antifluorite K2O
functional: MACE-MPA-0 (machine-learned potential)
volume: 23.0 Å3/atom
lab value: volume = 22.22 Å³/atom (diffraction)